First-principles data

Hartree-Fock run on Ga₂S₂Se in No. 9, (001) plane strained biaxially by -3% finished: theoretical smallest direct gap = 9.203 eV
HSE06 hybrid DFT run on Pb₃CdTe₄ in No. 47, +2% (001) biaxial strain, out-of-plane dimension fixed finished: theoretical smallest direct gap = 1.160 eV, strain-induced change in total energy = 7.945 meV/atom, average in-plane normal stress (+ tensile, − compressive) = 1.849 GPa
HSE06 hybrid DFT run on Ag₂InAlSe₄ in No. 82 finished: theoretical smallest direct gap = 1.596 eV
HISS run on CuPN2 in I-42d, -3.6% uniaxial strain along [001] finished: theoretical smallest direct gap = 4.411 eV
HSE06+D3(BJ) run on 2H-WS₂ in No. 194, [0001]–[112̄0] shear strain: +2.4% finished: theoretical smallest direct gap = 2.246 eV [lab value: WS2 (P63/mmc): smallest direct gap 1.97 eV (roughly, as the A exciton's energy, at an unstated temperature, by spectroscopic ellipsometry, on exfoliated multilayer flakes)]
r2SCAN+D3(BJ) run on Li₂LaAlO₄ in No. 121, (110) plane strained biaxially by +2.4% finished: theoretical smallest direct gap = 5.367 eV
HSE06 hybrid DFT run on Cs₂Li₄BiSb in No. 25 finished: theoretical smallest direct gap = 1.104 eV
MS2 run on Al₂B₆N₅P₃ in No. 156 finished: theoretical smallest direct gap = 1.415 eV
BEEF-vdW run on HfTiGe₂O₈ in No. 82 finished: theoretical smallest direct gap = 2.596 eV
DFT (PBEsol) run on Ba₄SnSiSe₈ in No. 6 finished: theoretical smallest direct gap = 1.398 eV
AM05 run on CaSnO₂S in No. 99 finished: theoretical smallest direct gap = 0.677 eV
HSE06 hybrid DFT run on Ag₂CdGeS₂Se₂ in No. 42, with the lattice vectors of Ag₂CdSiS₂Se₂ finished: theoretical smallest direct gap = 1.247 eV
HSE12s run on GeN2 in Pa-3, on the lattice of SiN2 finished: theoretical smallest direct gap = 6.952 eV
DD-PBE0 run on ScGaTe₃ in No. 36 finished: theoretical smallest direct gap = 0.759 eV
HSE06 hybrid DFT run on KCuH₂ in No. 122 finished: theoretical smallest direct gap = 3.920 eV
r2SCAN meta-GGA run on CsLiAg2Te2 in P-3m1 finished: theoretical smallest direct gap = 1.148 eV
r2SCANh run on Cs2HfBr5I in I4mm finished: theoretical smallest direct gap = 3.818 eV
HSE06 hybrid DFT run on LiF3 in R-3m finished: theoretical smallest direct gap = 4.969 eV
MS2 run on Y₂SSe₂ in No. 71, (100) plane strained biaxially by -1.5% finished: theoretical smallest direct gap = 1.883 eV
DD-RSH-CAM run on K₂ZnO₂ in No. 72 finished: theoretical smallest direct gap = 5.756 eV
HISS run on WF₃ in No. 12, (001) plane strained biaxially by +1.6% finished: theoretical smallest direct gap = 1.313 eV
DFT-LDA run on RbLiMg₃O₄ in No. 8 finished: theoretical smallest direct gap = 3.658 eV
HSE06 hybrid DFT run on ScInN2 in Pmmn finished: theoretical smallest direct gap = 3.136 eV
HSE06 hybrid DFT run on BaPb3Se4 in Cmmm, on the lattice of SrPb3Se4 finished: theoretical smallest direct gap = 1.174 eV